Calculated properties

## NbOCl3 [P42/mnm], -3.6% biaxial strain in (001), no Poisson relaxation
r²SCAN+D3(BJ) results
E_strain: 8.693 meV atom⁻¹
mean in-plane stress σ∥ (positive = tensile): -1.715 GPa

## Na2CuF4 [P21/c], +1.5% biaxial strain in the (100) plane, other dimensions held
PBEsol results
mean nearest-neighbour distance: 2.025 Å
minimum first-shell distance around F: 1.909 Å
maximum distance from F to its first-shell neighbors: 1.926 Å

## VWO5 [Amm2]
PET-OMat-S (machine-learned potential) results
remark: without LO-TO splitting
maximum zone-center phonon frequency (no LO-TO splitting): 846 cm⁻¹

## ordered Ga0.5Al0.5As [P3m1]
HSE06 results
calculated energy gap: 1.4 eV

## ordered W0.5Mo0.5O3 [P6/mmm]
PET-OMat-S (machine-learned potential) results
lowest optical phonon frequency at Γ (imaginary shown as negative): -295.0 cm⁻¹

## HfSn3S8 [R-3m], uniaxial [1-100] strain of -1%
PBE results
average lateral strain: 0.234 %

## MoRe3 [I4/mmm]
PBEsol results
volume per atom: 15 A^3/atom

## CuMnO2 [P-1]
vdW-DF-cx results
CBM effective mass: 0.86 m₀

## AuBiTe2 [P3m1]
PBEsol+D3(BJ) results
remark: doubtful: it includes the strain energy of another functional's geometry
formation energy from the elements: 0.2 eV per atom

## WNbO4 [Cmmm], uniaxial [010] strain of -1.5%
PBEsol results
lattice constant a: 6.961 Å
cell length b: 6.924 Å
unit-cell edge length c: 2.782 Å
ρ: 8.439 g/cm³
mean nearest-neighbour distance: 1.976 Å
minimum first-shell distance around O: 1.954 Å

## beta-Co
PET-OMat-S (machine-learned potential) results
shear modulus (VRH average): 97.31 GPa
Hill-averaged Young's modulus: 244.9 GPa
elastic stiffness coefficient c11: 240.7 GPa
elastic stiffness coefficient c12: 132.7 GPa
elastic stiffness coefficient c44: 144.3 GPa
observed: Young's modulus 199.7 GPa (β (fcc), 298 K), C11 225 GPa (298 K), C12 160 GPa (298 K), C44 92 GPa (298 K); Co (P63/mmc): shear modulus 75 GPa

## NaInW2O8 [I-4]
PET-MAD-S 1.6 (machine-learned potential) results
remark: without LO-TO splitting
maximum zone-center phonon frequency (no LO-TO splitting): 921 cm⁻¹

## NaV2TiF11 [C2/m]
PBE+U results
max. atomic spin moment ms: 1.880 Bohr magnetons

## Ti4Co5Pt [P4/mmm], +3% biaxial strain in the (001) plane
SevenNet-l3i5 (machine-learned potential) results
E_strain: 13.34 meV atom⁻¹
mean in-plane stress σ∥ (positive = tensile): 5.629 GPa

## Cd2AsCl [P3m1], -1.2% biaxial strain in the (0001) plane
PET-OMAD-S+D3(BJ) (machine-learned potential) results
volume per atom: 27 A^3/atom

## ZnTe [F-43m]
LDA results
volume per atom: 27 A^3/atom
observed: volume 28.22 Å³/atom (diffraction)

## CuAuRe2O8 [I-4]
HSE06 results
calculated energy gap: 1.9 eV

## Al2NP [P3m1]
PET-OMAD-S (machine-learned potential) results
remark: without LO-TO splitting
maximum zone-center phonon frequency (no LO-TO splitting): 749 cm⁻¹

## Mo2ReS5Se, sheet, -1% uniaxial strain along a shortest lattice vector
PBE results
remark: doubtful
work function φ: 4.5 eV

## NiTi2 [Fm-3m]
PBEsol results
ρ: 5.353 g/cm³
mean nearest-neighbour distance: 2.496 Å
lattice constant a: 5.765 Å
avg. NN distance at the Ni site (8 neighbors): 2.496 Å

## B4N3P [Cm], (001) biaxial strain, ε = +0.75%
PBEsol results
lowest optical phonon frequency at Γ (imaginary shown as negative): 290.4 cm⁻¹
average high-frequency dielectric constant: 6.744
isotropically averaged refractive index n(λ → ∞): 2.597

## KCdCl3 [Pm-3m]
r²SCAN+rVV10 results
shear modulus (VRH average): 15.49 GPa
Hill-averaged Young's modulus: 40.98 GPa
elastic stiffness coefficient c11: 72.32 GPa
elastic stiffness coefficient c12: 21.62 GPa
elastic stiffness coefficient c44: 11.01 GPa

## NbIrCoNi [Pmmm]
PBEsol results
volume per atom: 13 A^3/atom

## Si2N2O [Cmc21], (010) biaxial strain, ε = -2.4%
HSE06@PBE results
calculated minimum direct energy gap: 6.931 eV

## ordered Cs0.5K0.5F [R-3m]
LDA results
remark: doubtful
reciprocal of the direction-averaged inverse hole effective mass: 2.721 m₀

## Ge2PBr, sheet, -1.2% biaxial strain in its plane
HSE06 results
calculated minimum direct energy gap: 1.884 eV

## ordered In0.25Ga0.75N [Pm], [010] axis strained by +2%, remaining dimensions unchanged
PBE results
lowest optical phonon frequency at Γ (imaginary shown as negative): 105.1 cm⁻¹

## MnNi [Amm2], uniaxial [010] strain of +2%
r2SCAN results
net magnetic moment μ: 0.0 Bohr magnetons per atom

## CaIr2 [Fd-3m], lattice fixed to that of SrIr2
PBE results
mean nearest-neighbour distance: 2.898 Å
avg. NN distance at the Ca site (16 neighbors): 3.249 Å

## beta′-ZnAg
CHGNet 0.3.0 (machine-learned potential) results
shear modulus (VRH average): 4.38 GPa
Hill-averaged Young's modulus: 12.91 GPa
elastic stiffness coefficient c11: 85.66 GPa
elastic stiffness coefficient c12: 82.75 GPa
elastic stiffness coefficient c44: 8.75 GPa
ν_VRH: 0.474
observed: C11 101.9 GPa (ultrasonic pulse-echo data of Matsuo 1980), C44 54.8 GPa (ultrasonic pulse-echo data of Matsuo 1980)

## LiBiF4 [R-3m]
LDA results
lowest optical phonon frequency at Γ (imaginary shown as negative): -214.4 cm⁻¹
average high-frequency dielectric constant: 3.043
isotropically averaged refractive index n(λ → ∞): 1.744
Δn (ne − no): 0.005

## YInGa2O6 [P-3m1], lattice fixed to that of ScInGa2O6
PBE0 results
calculated energy gap: 4.7 eV